We ran HSE06 on Zr3ScAg4 (No. 107) and found that its volume is 20 Å³/atom.
When Cs2AgAuTiS4 (C222) (at 1.5 GPa) is calculated with PBEsol, the static dielectric constant is 9.
We ran PET-OMAD-S (machine-learned potential) on wurtzite-derived Mg2SbN3 and found that its volume is 14 Å³/atom.
We ran LAK on CdGa2GeAs4 (No. 121) and found that its hole mass (harmonic mean over directions) is 0.150 m_e.
When CuIn4 (Pm-3m) is calculated with rev-vdW-DF2 (remark: doubtful), the density of states within about 0.2 eV of the Fermi level is 0.376 states/eV per atom.
When Sr2Ir2AlSi (No. 99) is calculated with LDA, the formation energy is -0.7 eV/atom.
We ran PBEsol on BaLa2Se3 (No. 164) and found that its lattice constant a is 4.337 Å, its lattice constant c is 10.83 Å, its density is 6.139 g/cm³ and its mean distance to the nearest neighbour is 3.055 Å.
When Li2RhIn (F-43m) (on the lattice of Li2AgIn) is calculated with LDA, the calculated band gap is 0.0 eV.
When NaRa2O6Cl (Fm-3m) is calculated with LDA (remark: doubtful), the hole mass (harmonic mean over directions) is 2.972 m_e.
We ran HSE06+D3(BJ) on ZnSe2C2O6F6 (No. 148) and found that its calculated band gap is 5.7 eV.
We ran PBEsol+D3 on MgGa2SnN4 (No. 25) (remark: doubtful: it includes the strain energy of another functional's geometry) and found that its formation energy is -0.7 eV/atom.
We ran DD-r2SCANH on KYS2 (No. 166) (+2% biaxial strain in (11-20), no Poisson relaxation) and found that its calculated band gap is 4.2 eV. As measured, KYS2 (R-3m) has a band gap of 4.01 eV (doped, band edge in photoluminescence excitation).
We ran rVV10 on SnHfSSe3 (P3m1) and found that its volume is 26 Å³/atom.
We ran r2SCAN on MgZnHfO4 (No. 74) and found that its electron effective mass is 0.39 m_e.
When ordered W0.5Mo0.5Pt (No. 123) is calculated with EAM (force field), the energy relative to the Pmm2 structure is -0.330 meV/atom.
We ran BLYP on Fe4Ga3 (No. 139) (remark: doubtful: it includes the strain energy of another functional's geometry) and found that its formation energy is 0.0 eV/atom.
When Ti5Ru (No. 65) is calculated with HSE06, the lowest optical phonon at the zone centre (negative if imaginary) is 119.4 cm⁻¹.
When RbRhTe2 (No. 166) is calculated with PBEsol (remark: without LO-TO splitting), the highest zone-center phonon is 198 cm-1.
We ran PET-OMat-S (machine-learned potential) on Sr2CdP2 (No. 156) and found that its volume is 29 Å³/atom.
We ran LDA on CaCu2Ga3 (No. 191) and found that its calculated band gap is 0.0 eV.
When AlCoIrNi (No. 47) is calculated with r2SCAN (remark: doubtful), the shear modulus (Hill average) is 78.96 GPa, the Young's modulus (Hill average) is 211.3 GPa, the Poisson's ratio (Hill average) is 0.338, the longitudinal speed of sound in a polycrystal is 5.335 km/s, the transverse speed of sound in a polycrystal is 2.639 km/s and the elastic Debye temperature is 381.7 K.
We ran HSE06 on AlIn3Sn2S2 (C2) and found that its mean distance from the Sn site to its 4 nearest neighbours is 2.748 Å.
When AgAl3 (No. 129) is calculated with r2SCAN, the calculated band gap is 0.0 eV.
We ran PBEsol+DMFT on Ta2VN3 (No. 46) and found that its largest lasting moment of a d shell in the paramagnet is 0.132 μB, its largest instantaneous moment of a d shell is 1.690 μB and its mass enhancement of the quasiparticles is 1.174.
When MgZr3 (No. 221) is calculated with SCAN (remark: doubtful), the mean Fermi velocity is 2.112 10⁵ m/s.
When Lu4Ti2MgZnN2 (No. 139) (with the lattice vectors of Sc4Ti2MgZnN2) is calculated with r2SCAN, the density of states within about 0.2 eV of the Fermi level is 0.496 states/eV per atom.
We ran r2SCAN+D3(BJ) on VHfS3Se (No. 156) and found that its density of states within about 0.2 eV of the Fermi level is 0.250 states/eV per atom, its spin polarisation near the Fermi level is 86.50 %, its elastic constant C11 is -1.76 GPa, its elastic constant C12 is 163.1 GPa, its elastic constant C13 is 8.18 GPa and its elastic constant C33 is 40.69 GPa.
We ran r2SCAN on ordered In0.2Ga0.8P (No. 44) and found that its hole mass (harmonic mean over directions) is 0.256 m_e and its highest zone-centre vibration of the computed cell is 382.6 cm⁻¹.
When MgTl2SiS4 (No. 121) is calculated with LDA, the volume is 22 Å³/atom.
We ran PET-OMat-S (machine-learned potential) on RuRhPt4Al6 (No. 139) and found that its lowest optical phonon at the zone centre (negative if imaginary) is 55.03 cm⁻¹.
We ran PBEsol on CsKSe (No. 129) and found that its electron effective mass is 0.27 m_e.
When RuAl (P4mm) is calculated with PET-OMat-S (machine-learned potential), the volume is 14 Å³/atom. When RuAl (Pm-3m) is measured, the volume is 13.39 Å³/atom (diffraction).